{"formula": "PrAgAl₃", "sg": "I4mm", "xc": "HSEsol", "volume [Å³/atom]": 20.1}
{"formula": "LiSbO₂", "sg": "P2₁/m", "xc": "rev-vdW-DF2", "volume [Å³/atom]": 14.5}
{"formula": "ordered Zr₀.₇₅Ti₀.₂₅Bi", "sg": "P3m1", "xc": "PBEsol", "volume [Å³/atom]": 25.1}
{"formula": "Hf₂RePt", "sg": "P4/mmm", "xc": "PET-OMAD-S (machine-learned potential)", "volume [Å³/atom]": 17.4}
{"formula": "AgZnAlSe₃", "sg": "Cm", "case": "Cm-ordered, unlike-pair fraction 71%", "xc": "PET-OMAD-S (machine-learned potential)", "volume [Å³/atom]": 23.5}
{"formula": "monoclinic barium bismuthate", "sg": "C2/m", "case": "[001] axis strained uniaxially by -3%", "xc": "r2SCAN", "volume [Å³/atom]": 16.4, "measured": "unstrained BaBiO3 (C2/m): volume 16.42 Å³/atom (diffraction)"}
{"formula": "NbMo2CrN2", "sg": "P4mm", "case": "+2% biaxial strain in the (001) plane", "xc": "r2SCAN", "remark": "doubtful", "volume [Å³/atom]": 12.4}
{"formula": "MgAg₂Mn₂O₆", "sg": "R-3", "xc": "PBEsol", "volume [Å³/atom]": 11.2}
{"formula": "HfSnPt2S8", "sg": "C2/c", "xc": "PET-OMAD-S+D3(BJ) (machine-learned potential)", "volume [Å³/atom]": 19.6}
{"formula": "Ti2Al7", "sg": "Fmmm", "xc": "PET-OMat-S (machine-learned potential)", "volume [Å³/atom]": 16.2}
{"formula": "MgYAu₂", "sg": "P6₃/mmc", "xc": "PBEsol", "volume [Å³/atom]": 20.5}
{"formula": "TaW3Cu2", "sg": "Cmmm", "xc": "optB88-vdW", "volume [Å³/atom]": 15.2}
{"formula": "PdAl2", "sg": "Fm-3m", "case": "at 4 GPa", "xc": "MS-B86bl", "volume [Å³/atom]": 16.7}
{"formula": "MoCo5Pt6", "sg": "Immm", "case": "at 2 GPa", "xc": "PBEsol", "volume [Å³/atom]": 13.1}
{"formula": "Np2Te5", "sg": "P42/nmc", "xc": "PBEsol", "volume [Å³/atom]": 27.6}
{"formula": "Pd2Ni3In2", "sg": "C2/m", "xc": "MACE-MPA-0 (machine-learned potential)", "volume [Å³/atom]": 14.8}
{"formula": "Cd₇S₅SeTe", "sg": "R3m", "xc": "MACE-MPA-0 (machine-learned potential)", "volume [Å³/atom]": 22.3}
{"formula": "MgZn₂O₃", "sg": "P3m1", "xc": "MACE-MPA-0+D3(BJ) (machine-learned potential)", "volume [Å³/atom]": 12.1}
{"formula": "SrCaPt2O6", "sg": "C2/m", "xc": "PBEsol", "volume [Å³/atom]": 11.8}
{"formula": "V₂Rh₂GaAl", "sg": "P-6m2", "xc": "optPBE-vdW", "volume [Å³/atom]": 14.0}
{"formula": "thallium hexachlorostannate", "sg": "Fm-3m", "case": "(001) plane strained biaxially by -0.75%", "xc": "LDA", "volume [Å³/atom]": 24.7, "measured": "unstrained Tl2SnCl6 (Fm-3m): volume 27.53 Å³/atom (diffraction)"}
{"formula": "TiW₃S₆Se₂", "sg": "R-3m", "xc": "r2SCAN", "volume [Å³/atom]": 18.9}
{"formula": "Sn₃CdO₄", "sg": "Amm2", "xc": "vdW-DF3-opt2", "volume [Å³/atom]": 17.4}
{"formula": "MgCdZn₄S₆", "sg": "Cm", "xc": "HSE06", "volume [Å³/atom]": 21.3}
{"formula": "BeCd₆Se₇", "sg": "R3", "xc": "PET-OMAD-S+D3(BJ) (machine-learned potential)", "volume [Å³/atom]": 25.3}
{"formula": "ordered Cd₀.₂₅Hg₀.₇₅Te", "sg": "I-42m", "xc": "PET-OMAD-S (machine-learned potential)", "volume [Å³/atom]": 34.5}
{"formula": "Ti₄InPbN₂", "sg": "P-6m2", "xc": "PET-MAD-S 1.6 (machine-learned potential)", "volume [Å³/atom]": 14.9}
{"formula": "ordered HgS₀.₂₅Se₀.₇₅", "sg": "P3m1", "xc": "r²SCAN+rVV10", "volume [Å³/atom]": 28.4}
{"formula": "PtAgCu₆", "sg": "P4/mmm", "xc": "r2SCAN", "volume [Å³/atom]": 12.7}
{"formula": "MgHfN₂", "sg": "I4₁/amd", "xc": "PET-MAD-S 1.6 (machine-learned potential)", "volume [Å³/atom]": 11.1}
{"formula": "Pd₂AuAgSn₄", "sg": "P-3m1", "xc": "HSE06", "volume [Å³/atom]": 21.4}
{"formula": "Rb₃Cs₃Cd₆AsP₅", "sg": "P31m", "case": "[1-100] axis strained uniaxially by -1.5%", "xc": "r2SCAN", "volume [Å³/atom]": 31.6}